Within rSCAN, Sn6CuAu2Pt3 (#164) is found to have a mean atomic volume of 21 A^3/atom.
Within GFN1-xTB (tight binding), GeSi7 (Amm2) (+1% biaxial strain in the (100) plane, other dimensions held) is found to have an elastic strain energy of 2.643 meV atom⁻¹ and an average in-plane normal stress (+ tensile, − compressive) of 1.849 GPa.
Within PBEsol, Zn6S5Se (#156) (-1% (0001) biaxial strain) is found to have a calculated minimum direct band gap of 1.539 eV.
Fe2P (P4/nmm) was studied in PBEsol, where its net spin moment equals 0.9 μB/atom. In the lab, Fe2P (P-62m) shows a saturation moment per atom of 0.98 μB (single crystal, 4.2 K, magnetization along the principal axes).
HfSiO4 (I41/amd) was studied in r2SCAN (remark: doubtful), where its electron band mass equals 4.52 m₀.
Within PBE+D3(BJ), zirconium molybdate (#164) is found to have a calculated minimum direct band gap of 3.210 eV.
ReMoO6 (Cmmm) (+1.5% biaxial strain in the (100) plane, other dimensions held) was studied in PET-MAD-S 1.6 (machine-learned potential), where its elastic strain energy equals 9.223 meV atom⁻¹ and its average in-plane normal stress (+ tensile, − compressive) equals 6.524 GPa.
InSc2YN4 (#99) was studied in MACE-MPA-0 (machine-learned potential), where its single-crystal elastic constant C44 equals 126.2 GPa.
SnSiO4 (#3) ([010] axis strained uniaxially by -3%) was studied in PBE, where its electron band mass equals 0.45 m₀.
cadmium telluride (#194) was studied in PBE+D3 (remark: doubtful: it includes the strain energy of another functional's geometry), where its E_f equals -0.3 eV/atom. Measurements on CdTe (F-43m) find a formation enthalpy of -102 kJ/mol (293 K).
Within PBE, a sheet of NbMoS4 (-1% biaxial strain in its plane) is found to have an electron work function of 6.0 eV.
ZrHfBaCaO6 (#6) (uniaxial [100] strain of +3%, laterally clamped) was studied in r2SCAN (remark: doubtful), where its hole conductivity effective mass (directional harmonic mean) equals 1.983 m₀.
Within PET-OMAD-S+D3(BJ) (machine-learned potential), Ga8N5P3 (#156) (+1.5% (0001) biaxial strain) is found to have a mean atomic volume of 14 A^3/atom.
lead zirconate (#221) (at 5 GPa) was studied in PBEsol, where its mean atomic volume equals 14 A^3/atom. Experimentally, PbZrO3 (Pbam) at ambient pressure has a volume of 14.27 Å³/atom (100 K, diffraction).
Within Stillinger-Weber (force field), Cd2SeTe (#156) (remark: without LO-TO splitting) is found to have a maximum zone-center phonon frequency (no LO-TO splitting) of 242 cm⁻¹.
ZnFe2LiAs2 (#99) ([001] axis strained uniaxially by +2%) was studied in PBE, where its average Poisson strain equals -0.472 %.
hexagonal-diamond germanium (+1.2% (0001) biaxial strain) was studied in PBEsol, where its unit cell dimension a equals 4.054 Å, its c-axis length equals 6.580 Å, its ρ equals 5.151 g cm⁻³, its average nearest-neighbor distance ⟨dNN⟩ equals 2.477 Å, its d_min(Ge–first shell) equals 2.477 Å and its maximum first-shell Ge–neighbour separation r_max equals 2.478 Å. In experiments on Ge (P63/mmc), a = 3.986, c = 6.577 Å (nanostructure, synchrotron X-ray diffraction). In experiments on unstrained Ge (diamond, Fd-3m), the density is 5.32 g/cm³ (298 K).
rock-salt cesium chloride (#225) (+1% (001) biaxial strain) was studied in GW (G₀W₀@PBE), where its calculated minimum direct band gap equals 7.588 eV. In experiments on unstrained CsCl (Pm-3m), the band gap is 8.3 eV.
Within PBEsol, Al4PAs3 (#25) (+2.25% (001) biaxial strain) is found to have a hole conductivity effective mass (directional harmonic mean) of 0.242 m₀, an elastic strain energy of 7.438 meV atom⁻¹ and an average in-plane normal stress (+ tensile, − compressive) of 2.335 GPa.
Within r²SCAN+rVV10, MoSnS3Se (#156) (remark: doubtful: it includes the strain energy of another functional's geometry) is found to have an E_f of -0.5 eV/atom.
Within PBEsol, HgSiBi2 (#156) is found to have an E_f of 0.4 eV/atom.
Within PBE, W3Ti (#10) ([001] axis strained uniaxially by +1.5%) is found to have a mean atomic volume of 16 A^3/atom.
titanium diselenide (#164) (fixed HfSe2 cell) was studied in LDA (VWN)+SOC (remark: doubtful), where its DOS within ~0.2 eV of EF equals 0.305 states/eV per atom.
PtNiAs (P4/nmm) was studied in LAK, where its DOS within ~0.2 eV of EF equals 0.738 states/eV per atom.
Within r2SCAN, Ga7BP8 (Pm) (remark: without LO-TO splitting) is found to have a maximum zone-center phonon frequency (no LO-TO splitting) of 622 cm⁻¹.
Within SevenNet-0 (machine-learned potential), W3Nb3C2N4 (#8) is found to have a bulk modulus K of 213 GPa.
Within PBEsol, D023 zirconium trialuminide (#139) (-2% (001) biaxial strain) is found to have an out-of-plane strain normal to (001) of 0.852 %.
Within PBE, Hf4CN3 (Pm-3m) is found to have a Poisson's ratio νH in the Hill approximation of 0.230, a polycrystalline longitudinal sound velocity of 6.086 km s⁻¹, an aggregate shear-wave velocity VS of 3.604 km s⁻¹ and a θD from elastic constants of 521.0 K.
copper was studied in PBE, where its single-crystal elastic constant C44 equals 82.75 GPa. In experiments on it, the C44 is 75.6 GPa (cubic, single crystal).
calcium sulfate (#216) ([111] axis strained uniaxially by +2%) was studied in PBE, where its electron band mass equals 0.70 m₀.
Within PBE, Pt6InBi (P4/mmm) (+1.5% uniaxial strain along [001]) is found to have a calculated E_gap of 0.0 eV.
Within rev-vdW-DF2, h-BN (P63/mmc) (-3% biaxial strain in the (0001) plane) is found to have an out-of-plane strain normal to (0001) of -0.516 %.